At the r²SCAN level, Ca4LaO5 [I4/mmm] shows a mean atomic volume of 14.6 Å3/atom. At the r²SCAN level, KNaMoO₄ [C2/m, No. 12] shows a mean atomic volume of 16.3 Å3/atom. According to PBEsol, Re2RuOs2 [Ama2] has a mean atomic volume of 14.0 Å3/atom. According to PBE, L12 VCo₃ has a mean atomic volume of 10.8 Å3/atom. In the lab, VCo3 (P6/mmm) shows a volume of 11.21 Å³/atom (diffraction). According to r²SCAN, HfCu₄Al₈ [I4/mmm, No. 139] has a mean atomic volume of 14.4 Å3/atom. At the r²SCAN level, Sc2Mg2Hf3Al13 [P4mm] shows a mean atomic volume of 17.4 Å3/atom. According to r²SCAN, YAl(BO₃)₂ [R3̄, No. 148] has a mean atomic volume of 9.7 Å3/atom. According to r²SCAN, TlLaThN₂ [I4mm, No. 107] has a mean atomic volume of 23.4 Å3/atom.